DFT results

wurtzite gallium mononitride, (10-10) slab, film 5.5 angstroms in thickness by DFT-PBE => electron affinity χ 3.74 eV [expt.: electron affinity 4.06 eV ((10-10) face, scanning tunnelling spectroscopy in vacuum)]
Sr<sub>2</sub>PdO<sub>3</sub>, (001) thin film, ~13 Å thick, outermost Sr replaced by Ba by HSE06@PBE => electron affinity χ 1.49 eV
diamond cubic elemental silicon in No. 227, (001) slab, 6.8 Å slab, dangling bonds saturated with H by DFT-PBEsol => electron affinity χ 3.69 eV
rhombohedral boron nitride, 2D slab, 3-layer-thick film by vdW-DF-C09 (remark: doubtful) => electron affinity χ 1.72 eV [expt.: BN (cubic, F-43m): electron affinity -0.3 eV]
rock salt magnesium monoxide, (110) slab, film 9.0 angstroms in thickness by DFT (LDA) => electron affinity χ 2.50 eV [expt.: MgO (Fm-3m): electron affinity 1 eV]
ordered Mg<sub>0.25</sub>Zn<sub>0.75</sub>O in No. 38, (010) slab, film 7.8 angstroms in thickness by DFT-PBEsol (remark: doubtful: the cell's symmetry or starting geometry may have kept it from a lower structure) => electron affinity χ 5.86 eV
lanthanum yttriate in No. 156, (11-20) slab, film 5.7 angstroms in thickness by DFT-PBEsol => electron affinity χ 1.32 eV
β-Sn3N4 in P63/m, (0001) surface, 8.6 Å film by DFT-r2SCAN => electron affinity χ 5.60 eV